{"formula": "TaNb4", "sg": "I4/mmm", "case": "on the lattice of TaMo4", "xc": "mBEEF", "DOS within ~0.2 eV of EF [states/eV per atom]": 1.274}
{"formula": "ZrNi2Zn3", "sg": "No. 191", "xc": "SOGGA", "calculated band-gap energy [eV]": 0.0}
{"formula": "Ag2ZnGeS2Te2", "sg": "No. 42", "xc": "DFT-HSE06", "remark": "doubtful: the gap is so narrow that the bands may be inverted", "electron band mass [m0]": 0.12}
{"formula": "K2NaI3", "sg": "No. 71", "xc": "DFT-PBEsol", "compression modulus [GPa]": 13}
{"formula": "YIn2ScN4", "sg": "No. 6", "xc": "DFT-r2SCAN", "directionally averaged hole effective mass (harmonic mean) [m0]": 1.544}
{"formula": "high-temperature hexagonal BaAl2O4", "case": "+1.5% uniaxial deformation along [0001]", "xc": "B1WC", "calculated band-gap energy [eV]": 5.5, "experiment": "BaAl2O4 (P63): optical gap = 6.5 eV (roughly, at 10 K, by ultraviolet excitation spectroscopy, on a powder)"}
{"formula": "Na2CuSbS4", "sg": "No. 121", "xc": "DFT-PBEsol", "formation energy from the elements [eV per atom]": -0.5}
{"formula": "Ag3VS2Te2", "sg": "Cmm2", "xc": "SCAN", "calculated min. direct gap [eV]": 0.812}
{"formula": "CrHfAs2", "sg": "No. 164", "case": "biaxially strained by +2% in the (0001) plane, cell otherwise fixed", "xc": "PET-OMat-S (machine-learned potential)", "highest Γ-point phonon frequency of the simulation cell [cm-1]": 218.6, "E_strain [meV/atom]": 9.250, "direction-averaged in-plane stress σip (positive for tension) [GPa]": 3.631}
{"formula": "Cu3Ni", "sg": "No. 139", "xc": "r2SCAN-L", "formation energy from the elements [eV per atom]": 0.0}
{"formula": "AlSbAs2", "sg": "No. 8", "xc": "DFT-HSE06", "calculated band-gap energy [eV]": 0.0}
{"formula": "TaSiAs", "sg": "No. 129", "xc": "DFT-r2SCAN", "DOS within ~0.2 eV of EF [states/eV per atom]": 0.235, "intraband plasma frequency ωp (isotropic average) [eV]": 2.735, "basal-plane Drude plasma energy ħω_p [eV]": 2.547, "intraband plasma frequency ωp (E ∥ c) [eV]": 3.077, "mean ρ0 × λ over crystal directions [10⁻¹⁶ Ω m²]": 32.17, "resistivity–mean free path product in the basal plane [10⁻¹⁶ Ω m²]": 34.55}